Formula, Space group, System, lab value, Method, Remark, Result
claudetite I (As₂O₃), -, -, "formation enthalpy -156.2 kcal/mol (claudetite, single crystal, 298 K)", RPBE, it relaxed far from the starting structure, heat of formation -1.09 eV/atom
NaSc(SeO3)2, Pnma, -, -, PBEsol, -, heat of formation -1.78 eV/atom
K2CrO4, Pnma, on the r2SCAN+rVV10 structure, "refractive index 1.7261 (tarapacaite, at 589 nm)", r²SCAN, "of the electrons alone, at long wavelengths", RI 1.66; refractive index anisotropy (Δn) 0.0173
tetragonal BiOCl, P4/nmm, -, -, "PET-OMAD, harmonic, on a structure that the potential relaxed and DFT didn't", without LO-TO splitting, highest-frequency Γ mode without LO–TO splitting 467 cm⁻¹
gray As, R-3m, -, "a = 3.77, c = 10.56 Å (A7)", r²SCAN, it relaxed far from the starting structure, lattice constant a 3.588 angstrom; lattice parameter c 15.311 angstrom
K₃CdB₅O₁₀, "P2₁/c, #14", -, -, B3LYP, it relaxed far from the starting structure, heat of formation -2.46 eV/atom
B2 PdAl, Pm-3m, -, a = 3.05 Å (CsCl type), BEEF-vdW, -, lattice constant a 3.088 angstrom
YAG (Y₃Al₅O₁₂), -, -, "longitudinal speed of sound 8.6 km/s (garnet, single crystal), transverse speed of sound 4.95 km/s (Voigt-Reuss-Hill average of measured elastic constants), Debye temperature 741 K (garnet, single crystal, from elastic constants, from measured elastic constants, Brillouin scattering)", r²SCAN, -, P-wave velocity 8.62 km/s; transverse sound velocity v_t 4.99 km/s; T_Debye 745 K
PbHfO3, Pbam, -, "a = 5.84, b = 11.7, c = 8.19 Å (single crystal, 295 K, single-crystal X-ray diffraction, on the paper's own axes)", PBE0, -, lattice constant a 5.883 angstrom; b-axis lattice constant 11.737 angstrom; lattice parameter c 8.193 angstrom
K₂Sn₂S₅, "C2/c, #15", -, -, LAK, -, heat of formation -0.90 eV/atom
rock-salt PbTe, -, -, "longitudinal speed of sound 2900 m/s (NaCl type), transverse speed of sound 1610 m/s (300 K, ultrasonic pulse-echo), Debye temperature 127 K (NaCl type, 298 K, diffraction, X-ray Debye-Waller factors)", PBE+D3, -, P-wave velocity 3.09 km/s; transverse sound velocity v_t 1.80 km/s; T_Debye 173 K
LiGaS2, Pna21, -, -, BEEF-vdW, -, heat of formation -1.07 eV/atom
CdMoTeO6, P-421m, -, -, optB86b-vdW, -, heat of formation -1.63 eV/atom
HoFeO₃ perovskite, -, -, formation enthalpy -1389 kJ/mol (compiled experimental thermochemistry), r2SCAN+D3, -, heat of formation -2.88 eV/atom
AlB2-type YB₂, "P6/mmm, #191", -, volume 12.12 Å³/atom (diffraction), LDA, -, volume per atom 11.6 A^3/atom
Na₂CdGe₂S₆, "Cc, #9", -, -, r2SCAN+D3, -, heat of formation -0.82 eV/atom
rhombohedral BiFeO₃, -, -, "volume 12.47 Å³/atom (295 K, diffraction)", revPBE, -, volume per atom 13.2 A^3/atom
fcc Ag, -, -, "longitudinal speed of sound 3.65 km/s (isotropic), transverse speed of sound 1.59 km/s (polycrystal, 293 K), Debye temperature 215 K (representative value)", rev-vdW-DF2, -, P-wave velocity 3.73 km/s; transverse sound velocity v_t 1.71 km/s; T_Debye 219 K
tetragonal zircon BiVO₄, "I4₁/amd, #141", -, -, HSE06+D3, -, c33 307 GPa; c44 39.7 GPa; c66 8.9 GPa
chalcopyrite CuGaSe₂, -, -, -, r²SCAN, -, orientation-averaged shear modulus G 32.3 GPa; Young's modulus (isotropic average) 83.9 GPa; effective isotropic Poisson ratio 0.300; c11 96.5 GPa; c12 55.8 GPa; c13 56.6 GPa
FeAl, "Pm-3m, #221", -, ordered moment 0 μB (for Fe), vdW-DF-cx, -, spin magnetic moment μ_S on the iron atom 0.71 μ_B
gillespite (BaFeSi₄O₁₀), -, -, "bulk modulus 62 GPa (gillespite I (tetragonal), single crystal, isothermal, static compression)", "LDA, Reuss's bound, as under hydrostatic pressure", -, B_0 89 GPa
EuIr₂Si₂, "I4/mmm, #139", -, -, rVV10, -, net magnetic moment μ 1.35 μB/atom
orthorhombic GeS, "Pnma, #62", -, "smallest direct gap 1.59 eV (single crystal, 295 K, photoreflectance)", HSE06, -, calculated smallest direct gap 1.70 eV